DFT results

We ran Stillinger-Weber (force field) on orthorhombic Zn3STe2 [#21] (+1.2% biaxial strain in the (001) plane) and found that its volume per atom is 26 Å³ per atom.

Measurements on PbBi6Te10 (R-3m) find a formation enthalpy of -333 kJ/mol (298 K). We ran WC on rhombohedral PbBi6Te10 [#166] (remark: doubtful: it includes the strain energy of another functional's geometry) and found that its heat of formation is -0.2 eV/atom.

When trigonal HfTi2MoN4 [#156] (at 3 GPa) is calculated with DFT (PBE), the unit-cell edge length a is 2.962 angstrom, the c-axis length is 10.70 angstrom, the density ρ is 8.705 g/cm3, the mean nearest-neighbour (NN) spacing is 2.144 angstrom, the distance from nitrogen to the closest atom in its first coordination shell is 2.107 angstrom and the maximum distance from N to its first-shell neighbors is 2.287 angstrom.

When tetragonal TaMoC2 [#123] is calculated with PET-MAD-S 1.6 (machine-learned potential), the elastic stiffness constant C44 is 75.58 GPa.

We ran GLLB-SC on monoclinic GaAl2N3 [#8] (-3.6% uniaxial strain along [100]) and found that its average electron effective mass is 0.29 m0.

We ran DFT (PBEsol) on hexagonal LaRh3Si2 [#191] (remark: doubtful) and found that its density of states within about 0.2 eV of the Fermi energy is 0.249 states/eV per atom.

We ran DFT (PBE) on Ta2N2PCl [Pc] (-1% biaxial strain in the (010) plane) and found that its volume per atom is 14 Å³ per atom.

We ran DFT (r2SCAN) on trigonal K3Cl2Br [#164] and found that its calculated band gap Eg is 5.1 eV.

We ran DFT (PBEsol) on Sc2InGaO6 [Cm] (+2.4% biaxial strain in the (001) plane) and found that its unit-cell edge length a is 11.66 angstrom, its cell parameter along the b axis is 3.227 angstrom, its c-axis length is 6.743 angstrom, its density ρ is 5.084 g/cm3, its mean nearest-neighbour (NN) spacing is 2.006 angstrom and its distance from gallium to the closest atom in its first coordination shell is 1.904 angstrom.

We ran MACE-MPA-0 (machine-learned potential) on trigonal BeZnSeTe [#156] (+3% biaxial strain in the (0001) plane) and found that its strain energy Es is 14.93 meV/atom and its average of the two in-plane principal stresses (tension taken as positive) is 3.321 GPa.

We ran PBE+D3(BJ) on Y2Se3 [R-3m] (on the lattice of Bi2Se3) (remark: without LO-TO splitting) and found that its highest phonon wavenumber at q = 0 (without LO–TO splitting) is 215 cm^-1.

We ran DFT (PBE) on rhombohedral YInGa2O6 [#146] (+3% biaxial strain in the (10-10) plane) and found that its volume per atom is 12 Å³ per atom.

We ran DFT (PBEsol) on rhombohedral TiSn3S8 [#166] (+2% uniaxial strain along [11-20]) and found that its strain energy Es is 1.374 meV/atom and its stress along the uniaxial loading direction (positive for tension) is 1.135 GPa.

We ran PBE+D3(BJ) on hexagonal MoVS2Se2 [#187] and found that its density of states within about 0.2 eV of the Fermi energy is 0.423 states/eV per atom, its spin polarisation near the Fermi level is -45.04 % and its maximum spin magnetic moment on a single atom is 0.635 Bohr magnetons.

When cubic MnAg [#221] is calculated with DFT (PBE) (remark: not the ground state), the net spin moment is 2.1 Bohr magnetons per atom.

We ran GLLB-SC on trigonal NaAgCl2 [#164] (-1.5% biaxial strain in the (0001) plane) and found that its average electron effective mass is 0.47 m0.

When NiAs-type titanium monosulfide (+3% uniaxial strain along [11-20], other dimensions held) is calculated with SevenNet-0 (machine-learned potential) (remark: without LO-TO splitting), the highest phonon wavenumber at q = 0 (without LO–TO splitting) is 374 cm^-1.

When cubic AgTe3 [#229] (-1.5% uniaxial strain along [111]) is calculated with DFT (PBE) (remark: doubtful), the density of states within about 0.2 eV of the Fermi energy is 0.415 states/eV per atom and the average vF is 8.100 10⁵ m/s.

When monoclinic TaNbO5 [#6] (+1% biaxial strain in the (001) plane) is calculated with DFT (PBEsol), the unit-cell edge length a is 3.879 angstrom, the cell parameter along the b axis is 3.893 angstrom, the c-axis length is 6.752 angstrom, the density ρ is 6.014 g/cm3, the mean nearest-neighbour (NN) spacing is 1.937 angstrom and the distance from oxygen to the closest atom in its first coordination shell is 1.869 angstrom.

When B2 AuZn is calculated with rSCAN (remark: doubtful: it includes the strain energy of another functional's geometry), the energy relative to the P63/mmc phase is -51.66 meV/atom.

When unstrained Ti3Ir (Pm-3n) is measured, the volume is 15.71 Å³/atom (diffraction). When A15 Ti3Ir [Pm-3n] (-0.8% uniaxial strain along [111]) is calculated with PET-MAD-S 1.6 (machine-learned potential), the volume per atom is 16 Å³ per atom.

We ran PET-MAD-S 1.6 (machine-learned potential) on orthorhombic zinc germanium nitride [#46] and found that its heat of formation is 0.1 eV/atom.

We ran r2SCAN+D3(BJ) on triclinic Ta2W2Se7Te [#1] and found that its calculated band gap Eg is 0.0 eV.

We ran GFN1-xTB (tight binding) on hexagonal WMoS2Se2 [#187] (+3% biaxial strain in the (0001) plane) (remark: doubtful: it relaxed to a cell whose proportions differ from the given one's by over 8%; without LO-TO splitting) and found that its highest phonon wavenumber at q = 0 (without LO–TO splitting) is 381 cm^-1.